Calculated properties

LaYPdGa (space group Amm2) by PBEsol -> mean atomic volume 24 A^3/atom
hexagonal zirconium(IV) sulfide (space group P63mc, #186), under uniaxial strain of +1% in the [11-20] direction by rVV10 (remark: without LO-TO splitting) -> maximum zone-center phonon frequency (no LO-TO splitting) 329 cm-1; vs measured: unstrained ZrS2 (P-3m1): highest zone-centre phonon = 335 cm⁻¹ (Raman at room temperature)
tetragonal RbNaMg2P2 (space group P4mm, #99) by PBEsol -> bulk modulus K 25 GPa
rhombohedral NaSc2BiO6 (space group R3, #146) by MACE-MPA-0 (machine-learned potential) -> heat of formation -2.5 eV per atom
triclinic WMo2 (space group P-1, #2), +3% equibiaxial strain in (010) by r2SCAN -> computed bandgap energy 0.0 eV
hexagonal Mg3BeO4 (space group P63mc, #186) by mBEEF -> reciprocal of the direction-averaged inverse hole effective mass 1.223 m₀, ΔH_mix relative to BeO (P63mc) and MgO (P63mc) 61.49 meV atom⁻¹
cubic Ni4Mg3In5 (space group P-43m, #215) by r²SCAN+rVV10 -> DOS near EF (about ±0.4 eV) 0.503 states/eV per atom
monoclinic Cs3RbAu2AsP (space group Pm, #6) by PBEsol (remark: doubtful) -> orientationally averaged electronic relative permittivity εr,∞ 7.390, zero-frequency electronic refractive index (directional average) 2.718
Mg2CdZnO4 (space group Cm) by LDA -> computed Eg (direct) 1.412 eV
rhombohedral Na5CuSbAs (space group R3m, #160) by PBEsol (remark: doubtful) -> orientationally averaged electronic relative permittivity εr,∞ 9.398, zero-frequency electronic refractive index (directional average) 3.066
rhombohedral SrCdSn2O6 (space group R3, #146) by PBEsol -> VRH shear modulus G 46.55 GPa, Young's modulus (Voigt–Reuss–Hill average) 124.4 GPa, max. Γ phonon freq. (computed cell) 606.7 cm-1, ΔH_mix relative to CdSnO3 (R-3) and SrSnO3 (R-3) -2.713 meV atom⁻¹, Poisson's ratio (Voigt–Reuss–Hill average) 0.336, polycrystalline longitudinal elastic wave velocity vl 5.413 km s⁻¹
tetragonal CoGa2Se4 (space group I-42m, #121), -1.5% equibiaxial strain in (001) by TASK -> magnetic moment 0.0 μB/atom